Calculations on tetragonal CeAsS (space group #129) with DFT (PBEsol) yield a magnetization M of 0.2 μB per atom.
With DFT (PBE), we obtain for tetragonal ordered Hf₀.₂₅Zr₀.₇₅C (space group #139) a ρ of 8.032 g/cm3, an average nearest-neighbour interatomic distance of 2.342 Å and a C–neighbour distance averaged over the 6 closest atoms of 2.347 Å.
Calculations on a (100) slab of tetragonal ordered Al₀.₅Ga₀.₅N (space group #115) (slab thickness = 14.1 Å) with DFT (PBEsol) yield a surface energy σ of 2.2 J/m^2.
With MACE-MPA-0 (machine-learned potential), we obtain for trigonal W₃ZrHf₂N₆ (space group #143) a volume per atom of 12 Å³/atom.
Calculations on an atomically thin sheet of monoclinic lithium tetrachlorogallate (LiGaCl₄) (space group #12) (1-layer-thick film) with HSE06@PBE yield a valence band maximum below the vacuum level of 8.8 eV.
Experimentally, GeO2 (P3221) has a volume of 13.53 Å³/atom (diffraction). With DFT (PBEsol), we obtain for alpha-quartz germanium dioxide (space group #154) a volume per atom of 14 Å³/atom.
With HSE06@PBE, we obtain for a (112̄0) slab of trigonal NaK₂Cl₃ (space group #164) (slab thickness = 8.6 Å) a conduction band minimum below the vacuum level of 1.4 eV.
With DFT (PBEsol), we obtain for a (001) slab of β-zirconium monosilicide (space group #63) (slab thickness = 13.1 Å) an average nearest-neighbour interatomic distance of 2.563 Å, a vertical distance between the film's topmost and bottommost nuclei of 11.40 Å and a separation of the closest pair of atoms of 2.418 Å.
With DFT (PBEsol), we obtain for the (11-20) surface of YScIn2N4 (space group R-3m) (6.7 Å film) a valence band maximum below the vacuum level of 4.1 eV.
Calculations on a neutral interstitial hydrogen atom (Hᵢ) in monoclinic Zn₂MgO₃ (space group #10) (48-atom supercell) with DFT (PBE) yield a displacement d_max of the most displaced host atom of 0.267 Å.
With DFT (PBE), we obtain for the (100) surface of RuCoSi2 (space group P21) (13.7 Å film) a density of states N(E) averaged over approximately EF ± 0.2 eV of 0.466 states/eV per atom, a spin polarization ratio near the Fermi energy of -7.97 % and a maximum atom-resolved spin moment of 0.644 μB.
When Sn0.5Pb0.5S (alloy, orthorhombic layered (SnS type), Pnma) is measured, the work function is 4.2 eV (film, (100) face, UPS). Calculations on an atomically thin sheet of orthorhombic SnPbS₂ (space group #38) (5 monolayers) with DFT-LDA (remark: doubtful) yield a workfunction of 3.0 eV.
With DFT-LDA, we obtain for a (112̄0) slab of rhombohedral ordered Ga₀.₂₅Al₀.₇₅As₀.₂₅Sb₀.₇₅ (space group #160) (slab thickness = 8.6 Å) a conduction band minimum below the vacuum level of 4.1 eV.
With DFT (PBE), we obtain for a neutral Sb-on-Te antisite (site 7 of 7) in GeBiSb3Te7 (space group P3m1) (36-atom cell, from the pure elements) (remark: doubtful: it includes the strain energy of another functional's geometry) a ΔEf of 0.6 eV.
In the lab, MoS2 (2H monolayer, P63/mmc) shows an ionisation energy of 6.02 eV (monolayer, UPS). With rev-vdW-DF2, we obtain for a sheet of 3R-MoS2 (space group R3m) (1 layer) a valence band maximum below the vacuum level of 6.1 eV.
With PBE+D3(BJ), we obtain for an atomically thin sheet of monoclinic InBi₂Sb₃Te₉ (space group #8) (1-layer-thick film) an energy of cleavage of 0.5 J/m^2.
Calculations on triclinic ordered PdTe₀.₇₅Se₀.₂₅S (space group #1) with PET-OMAD-S+D3(BJ) (machine-learned potential) (remark: doubtful: it relaxed to a cell whose proportions differ from the given one's by over 8%) yield a bulk modulus of 58 GPa.
Calculations on a gallium atom occupying a tin lattice site (Ga_Sn) (site 2 of 2) in monoclinic Sn₃HfO₈ (space group #10) (site fraction 1/6) with r2SCAN meta-GGA (remark: doubtful) yield a total spin magnetic moment of the cell of 0.159 μB and a maximum atom-resolved spin moment of 0.046 μB.
In the lab, CdSe (P63mc) shows a formation enthalpy of -144.8 kJ/mol (hexagonal, 298 K). With MS2, we obtain for hexagonal cadmium selenide (remark: doubtful: it includes the strain energy of another functional's geometry) a ΔEf of -0.6 eV per atom.
Calculations on rhombohedral ordered Cs₀.₇₅Rb₀.₂₅Br₀.₅I₀.₅ (space group #166) with PBEsol0 yield a computed electronic band gap of 5.5 eV.
Calculations on a (100) slab of orthorhombic NiRuSi₂ (space group #31) (slab thickness = 6.0 Å) with HSE06 hybrid DFT (remark: doubtful) yield a workfunction of 4.8 eV.
Calculations on a phosphorus atom occupying a selenium lattice site (P_Se) in a sheet of WSSe (site fraction 1/12) with DFT (PBEsol) yield a computed largest eigenvalue gap in the neighborhood of the Fermi level of 1.743 eV and a computed E_LUMO − E_HOMO of 0.000 eV.
With DFT (PBEsol), we obtain for a bismuth atom occupying a cobalt lattice site (Bi_Co) in rhombohedral CoNiO₂ (space group #166) (site fraction 1/7) a substitutional energy of 2.8 eV.
With DFT (PBE), we obtain for a (010) slab of monoclinic BiScLi₂S₄ (space group #12) (slab thickness = 5.7 Å) a surface energy σ of 0.8 J/m^2.